Calculated properties

At the DFT-r2SCAN level, Fe7Ti(321) surface [Im-3m, no. 229] shows a γ_surf of 2.5 J/m^2.
At the DFT-r2SCAN level, α-bismuth ferrite shows a heat of formation of -1.5 eV per atom.
According to r2SCAN+rVV10, ordered Mg0.5Hg0.5Te0.5Se0.5 [R3m, no. 160] has a heat of formation of -0.7 eV per atom.
At the Boltzmann equation in r2SCAN level, HgGaSbTe [R3m] shows a ratio of coherence conductivity κc to total lattice thermal conductivity κL at 300 K (BTE with the r2SCAN functional) of 3.16 % and a mean fractional phonon linewidth at T = 300 K from r²SCAN Boltzmann transport calculations of 3.83 %.
At the DFT-r2SCAN level, Y2SiSe [Cmcm, no. 63] shows a mass density of 5.17 g/cm^3, a decomposition energy (negative if stable) of 60 meV/atom, an E_coh of 5.34 eV per atom and a density of states at the Fermi energy of 0.39 per eV per atom.
According to strained cells' stresses (r2SCAN+rVV10), Ga4GeSb2Te [I-42m, no. 121] (temperature: 600, carriers: electrons, doping: 19) has a P-wave modulus M as provided to AMSET of 99 GPa.
At the r2SCAN+rVV10 level, strontium squarate (SrC4O4) [I4/mcm, no. 140] shows a heat of formation of -1.3 eV per atom.
At the r2SCANh, of the electrons alone, at long wavelengths level, Pr2SiO4CN2 [P-1, no. 2] shows a birefringence of 0.254 and an index of refraction of 1.903.
According to r2SCAN+rVV10, Sc3BO6(021) surface [Pnma, no. 62] has a γ_surf of 1.6 J/m^2.
At the DFT-HSE06 level, Cr3GaMg2S8 [R-3m, no. 166] (temperature: 300) shows a four-phonon scattering rate normalized to the total rate for heat-carrying phonons at 300 K (BTE at the HSE06 level) of 4.6 % and a phonon mean free path at which the normalized cumulative κL reaches 0.5 (BTE with HSE06, T = 300 K) of 128.1 nm.
According to AMSET without the carriers' screening of phonons (r2SCAN's bands fitted to HSE06's, with spin-orbit coupling), orthorhombic magnesium silicon nitride has an AMSET-calculated hole mobility μh at 600 K of 6 cm² V⁻¹ s⁻¹, an AMSET power factor S²σ at optimal hole doping at 600 K of 6.3 μW/(cm K²), an AMSET-predicted Seebeck coefficient α at nh = 10¹⁹ cm⁻³ and T = 600 K of 484 μV K⁻¹, a peak p-type ZT at 600 K with an assumed lattice thermal conductivity of 0.33, an AMSET hole mobility along the second-best axis at 600 K of 4 cm² V⁻¹ s⁻¹ and a 1/τ_POP (holes, pure crystal, 600 K) of 148.5 per ps.
According to DFT-r2SCAN, Ti3O3N2 [Cmcm] has a mass density of 3.99 g/cm^3, a decomposition energy (negative if stable) of 14 meV/atom and an E_coh of 6.62 eV per atom.
According to DFT-HSE06, In2CuPSe2 [I-4m2, no. 119] has a total magnetic moment per atom of 0.0 Bohr magnetons per atom.
Experimentally, Pd3Fe (Pm-3m) has an ordered moment of 2.72 μB (Cu3Au type, for Fe, ordered state) and a saturation moment per atom of 1 μB (Cu3Au type, approximate value). At the DFT-r2SCAN level, L12 Pd3Fe [Pm-3m, no. 221] shows a largest local moment of 3.57 Bohr magnetons, a saturation magnetization of 0.90 T, a magnitude of the spin polarization at the Fermi level of 48 % and an energy advantage of parallel spin alignment over the best alternative arrangement of 87 meV per magnetic atom.
According to r2SCAN+rVV10, ordered ZnSe0.8S0.2 [Imm2, no. 44] has a modulus of elasticity in shear of 31 GPa and a tensile modulus of 81 GPa.
At the r2SCAN+rVV10 level, ZrBa6O8 [Fm-3m, no. 225] shows a volume per atom of 21 Å³/atom.
At the DFT-r2SCAN level, GaSc3S6 [R3, no. 146] shows an a-axis lattice thermal conductivity at 300 K (r2SCAN, phonon BTE) of 1.37 W/mK, a r2SCAN lattice thermal conductivity κL in the b direction at 300 K from the phonon Boltzmann equation of 1.37 W/mK, a lattice thermal conductivity along [001] at 300 K obtained by solving the BTE with r2SCAN force constants of 1.57 W/mK, a MFP below which phonons contribute 50% of κ_lat at 300 K (r²SCAN, BTE) of 12.4 nm, a r2SCAN-BTE orientationally averaged lattice thermal conductivity at 300 K in the isotopically pure limit of 1.44 W/mK and a Γ_4ph/Γ_total of heat-carrying phonons at 300 K (r2SCAN, BTE) of 14.0 %.
According to r2SCAN+rVV10, GaZnAsS [R3m, no. 160] has an a-axis lattice thermal conductivity at 300 K (r2SCAN, phonon BTE) of 22.78 W/mK, a r2SCAN lattice thermal conductivity κL in the b direction at 300 K from the phonon Boltzmann equation of 22.78 W/mK, a lattice thermal conductivity along [001] at 300 K obtained by solving the BTE with r2SCAN force constants of 21.67 W/mK, a MFP below which phonons contribute 50% of κ_lat at 300 K (r²SCAN, BTE) of 211.0 nm, a r2SCAN-BTE orientationally averaged lattice thermal conductivity at 300 K in the isotopically pure limit of 23.06 W/mK and a Γ_4ph/Γ_total of heat-carrying phonons at 300 K (r2SCAN, BTE) of 10.0 %.
According to DFT-r2SCAN, Cu5Ge [R32, no. 155] has a mass density of 9.00 g/cm^3, a decomposition energy (negative if stable) of 9 meV/atom, an E_coh of 3.88 eV per atom and a density of states at the Fermi energy of 0.29 per eV per atom.
At the DFT-r2SCAN level, InMg3Ca4 [R-3m, no. 166] shows a mass density of 2.39 g/cm^3, a decomposition energy (negative if stable) of 40 meV/atom, an E_coh of 2.21 eV per atom and a density of states at the Fermi energy of 0.70 per eV per atom.
According to r2SCAN+U, Zn5O10As2 [P-1, no. 2] has a modulus of elasticity in shear of 36 GPa and a tensile modulus of 92 GPa.
At the DFT-r2SCAN level, BaInO3 [Pm-3m] shows a volume per atom of 15 Å³/atom.
At the r2SCAN+rVV10 level, ordered W0.75Mo0.25Se2 [P-6m2, no. 187] shows a lattice contribution to the thermal conductivity at 300 K, maximized over direction (Boltzmann equation, r2SCAN functional) of 53.93 W/mK.
At the DFT-r2SCAN level, NaDyPb6 [P4/mmm] shows a mass density of 10.28 g/cm^3, a decomposition energy (negative if stable) of -9 meV/atom and a density of states at the Fermi energy of 0.23 per eV per atom.
At the DFT-r2SCAN level, Mn2VGe3 [Cmmm, no. 65] shows a bulk modulus B of 89 GPa.
When GaP (F-43m) is measured, the thermal conductivity is 110 W/(m K) (300 K) and the thermal conductivity is 110 W/(m K) (300 K). At the r2SCAN+rVV10 level, cubic gallium phosphide shows an a-axis lattice thermal conductivity at 300 K (r2SCAN, phonon BTE) of 106.37 W/mK, a r2SCAN lattice thermal conductivity κL in the b direction at 300 K from the phonon Boltzmann equation of 106.37 W/mK, a lattice thermal conductivity along [001] at 300 K obtained by solving the BTE with r2SCAN force constants of 106.37 W/mK, a MFP below which phonons contribute 50% of κ_lat at 300 K (r²SCAN, BTE) of 718.1 nm, a r2SCAN-BTE orientationally averaged lattice thermal conductivity at 300 K in the isotopically pure limit of 118.70 W/mK and a Γ_4ph/Γ_total of heat-carrying phonons at 300 K (r2SCAN, BTE) of 16.0 %.
According to DFT-PBEsol, Ga5Ni(001) surface [I4/mcm, no. 140] (spin-unpolarized) has a γ_surf of 1.0 J/m^2.
According to r2SCAN+rVV10, TmSeO3Cl [Pnma, no. 62] has a heat of formation of -2.3 eV per atom.
According to DFT-r2SCAN, Dy5P4S(310) surface [I4/m, no. 87] has a γ_surf of 0.8 J/m^2.
According to DFT-r2SCAN, AlMoZr [Amm2, no. 38] has a volume per atom of 18 Å³/atom.
At the Boltzmann equation in r2SCAN+rVV10 level, Pt3Cs2Se4 [Fmmm, no. 69] shows a ratio of coherence conductivity κc to total lattice thermal conductivity κL at 300 K (BTE with the r2SCAN functional) of 3.54 %, a ratio of maximum to minimum directional lattice thermal conductivity at 300 K from the Boltzmann transport equation with the r2SCAN functional of 5.97, a lowest principal lattice thermal conductivity at 300 K from the phonon Boltzmann equation with r2SCAN force constants of 0.48 W/mK, a mean fractional phonon linewidth at T = 300 K from r²SCAN Boltzmann transport calculations of 1.14 % and a direction-averaged lattice thermal conductivity κL at 300 K from dispersion-corrected r2SCAN of 2 W/mK.
At the G0W0@r2SCAN level, Zr4C3N [R-3m, no. 166] shows an excited-electron lifetime at 2 eV from one-shot GW of 10.5 fs, a G0W0 electron inelastic scattering length at 2 eV of 8.4 nm, a G0W0 electron inelastic scattering length at 5 eV of 1.1 nm, a G0W0 hole lifetime at 2 eV of 16.2 fs and a hot-hole inelastic mean free path λh at 2 eV from one-shot GW of 7.9 nm.